Calculated properties

In the lab, unstrained Au (Fm-3m) shows a plasma energy of 9.06 eV (Drude fit to measured dielectric function), a plasma energy of 8.83 eV (optical constants) and a plasma energy of 8.6 eV (Drude fit to optical data).
Q: What does r2SCAN+rVV10 give for Au in Fm-3m (+1.5% biaxial strain in the (111) plane)?
A: The density of states within about 0.2 eV of the Fermi energy is 0.270 states/eV per atom, the average electron speed at the Fermi level is 14.24 10⁵ m/s, the free-carrier plasma energy averaged over all directions is 9.121 eV, the ħω_p,ab is 9.085 eV, the c-axis unscreened plasma energy is 9.192 eV and the orientation-averaged ρλ product is 8.514 10⁻¹⁶ Ω m².

Task: estimate the HSE06+D3 result for monoclinic BiSbTe2I2 in Pm, No. 6.
Answer: calculated minimum vertical band gap 1.537 eV

Task: estimate the r2SCAN result for tetragonal V2Pt3Zn in P4/mmm, No. 123 (-1.5% [001] uniaxial strain).
Answer: ⟨ε⊥⟩ 0.446 %

Task: estimate the SevenNet-0 (machine-learned potential) result for Sn3S5Te in P3m1 (remark: doubtful: it includes the strain energy of another functional's geometry).
Answer: E_f -0.32 eV per atom

Experiment gives unstrained MnNi3 (Cu3Au type, Pm-3m) a saturation moment per atom of 1.1 μB (0 K, ordered state).
Q: What does LDA give for L12 MnNi3 in Pm-3m, No. 221 (-2% [110] uniaxial strain)?
A: The magnetization M is 1.21 Bohr magnetons per atom.

Task: estimate the rVV10 result for hexagonal HfWSe2Te2 in P-6m2, No. 187.
Answer: atomic volume 25.6 Å3/atom

Q: What does r2SCAN give for tetragonal Ti2Pt2InSb in I-42d, No. 122 (remark: doubtful)?
A: The electron effective mass m* is 0.73 m_e.

Task: estimate the PBEsol result for triclinic SnHfSiGeO7 in P1, No. 1 (-3.6% uniaxial deformation along [001], cell otherwise fixed).
Answer: low-frequency dielectric constant 18.6

Task: estimate the BLYP result for monoclinic Zr5Te in C2/m, No. 12.
Answer: density of states within about 0.2 eV of the Fermi energy 1.074 states/eV per atom

Task: estimate the PBE0 result for rhombohedral AlBAs2 in R3m, No. 160 (20 GPa).
Answer: calculated bandgap energy 1.21 eV

Task: estimate the r2SCAN+SOC result for orthorhombic Ca2PdAuP2 in Amm2, No. 38 (remark: doubtful).
Answer: density of states within about 0.4 eV of the Fermi energy 0.247 states/eV per atom

Q: What does SevenNet-0+D3(BJ) (machine-learned potential) give for orthorhombic CaO3 in Aea2, No. 41?
A: The atomic volume is 12.5 Å3/atom.

Q: What does HSE06 give for tetragonal LaCuNiP2 in I-4m2, No. 119 (remark: doubtful: it relaxed to a cell whose proportions differ from the given one's by over 8%)?
A: The calculated bandgap energy is 0.00 eV.

Q: What does r2SCAN give for orthorhombic Al6AsSb5 in Pmm2, No. 25?
A: The hole effective mass (harmonic mean over directions) is 0.295 m_e.

Q: What does LDA give for monoclinic tin sesquiselenide (Sn2Se3) in C2/m, No. 12?
A: The atomic volume is 24.5 Å3/atom.

Q: What does r2SCAN+D3(BJ) give for rhombohedral MgHgSe2 in R-3m, No. 166?
A: The atomic volume is 27.5 Å3/atom.

Task: estimate the r2SCAN+SOC result for trigonal Mg2Pd3Sb in P-3m1, No. 164 ((0001)-plane biaxial strain: +2.4%).
Answer: calculated bandgap energy 0.00 eV

Q: What does r2SCAN give for tetragonal ZrNi6Al in P4/mmm, No. 123 ((110)-plane biaxial strain: -3%) (remark: without LO-TO splitting)?
A: The highest phonon wavenumber at q = 0 (without LO–TO splitting) is 365 cm^-1.

Q: What does rVV10 give for monoclinic BiRhI6 in C2, No. 5 (-1.5% [100] uniaxial strain)?
A: The calculated minimum vertical band gap is 1.065 eV.

Q: What does PET-OMat-S+D3(BJ) (machine-learned potential) give for trigonal Cd3ZnSTe3 in P3m1, No. 156?
A: The atomic volume is 30.6 Å3/atom.

In experiments on N2 (Pa-3), the optical gap is 8.5 eV (film, 6 K, VUV absorption).
Task: estimate the HSE06+D3 result for triclinic nitrogen (N) in P-1, No. 2.
Answer: calculated bandgap energy 9.09 eV

When unstrained Cu2GeSe3 (Cc) is measured, the band gap is 0.81 eV (300 K, optical absorption edge).
Task: estimate the HSE06 result for orthorhombic copper germanium selenide (Cu2GeSe3) in Imm2, No. 44 (constrained to the Cu2GeS3 lattice) (remark: doubtful).
Answer: calculated bandgap energy 0.23 eV

Task: estimate the r2SCAN+D3(BJ) result for monoclinic C3IN in P21/m, No. 11.
Answer: calculated minimum vertical band gap 3.425 eV

Task: estimate the PBEsol+D3(BJ) result for rhombohedral SrAl2P2 in R-3m, No. 166 (constrained to the SrIn2P2 lattice) (remark: without LO-TO splitting).
Answer: highest phonon wavenumber at q = 0 (without LO–TO splitting) 403 cm^-1